Simulation summary

Q: What does PET-MAD-S 1.6 (machine-learned potential) give for Si5GeC4 in Imm2 (-2% uniaxial strain along [100])?
A: The average volume per atom is 12 Å3/atom.

Task: estimate the SevenNet-l3i5 (machine-learned potential) result for UFeS3 in Cmcm.
Answer: average volume per atom 17 Å3/atom

Task: estimate the Stillinger-Weber (force field) result for ordered ZnS0.5Te0.5 in #122.
Answer: average volume per atom 24 Å3/atom

Task: estimate the PBEsol result for RbAg2TlSe2 in #51.
Answer: average volume per atom 27 Å3/atom

Task: estimate the GFN1-xTB (tight binding) result for V5AuC2 in #71.
Answer: average volume per atom 11 Å3/atom

Q: What does r2SCAN+rVV10 give for BiY2FeO6 in #146 (remark: not the ground state)?
A: The average volume per atom is 14 Å3/atom.

Q: What does EAM (force field) give for Ni6Cu5Al in #71?
A: The average volume per atom is 12 Å3/atom.

Task: estimate the PBEsol result for Mg2CdZnS4 in P3m1.
Answer: average volume per atom 22 Å3/atom

Experimentally, unstrained UAsTe (P4/nmm) has a volume of 25.36 Å³/atom (diffraction).
Q: What does AM05 give for UAsTe in #129 ((001)-plane biaxial strain: +3%)?
A: The average volume per atom is 24 Å3/atom.

Q: What does PBEsol give for HfNiAl in #189?
A: The average volume per atom is 15 Å3/atom.

Q: What does r2SCAN+D3(BJ) give for ordered GaTe0.5Se0.5 in #187?
A: The average volume per atom is 27 Å3/atom.

Task: estimate the PET-MAD-S 1.6 (machine-learned potential) result for Zr2Pt3 in #139.
Answer: average volume per atom 18 Å3/atom

Task: estimate the r2SCAN result for Ti2WFe3 in P4/mmm (remark: doubtful).
Answer: average volume per atom 13 Å3/atom

Task: estimate the HSE06 result for Cd8SeS3Te4 in #6 (pressurized to 2 GPa).
Answer: average volume per atom 29 Å3/atom

Q: What does MS-PBEl give for MoRu3 in #25?
A: The average volume per atom is 14 Å3/atom.

Q: What does SevenNet-l3i5 (machine-learned potential) give for Cu2Al5 in R-3m?
A: The average volume per atom is 15 Å3/atom.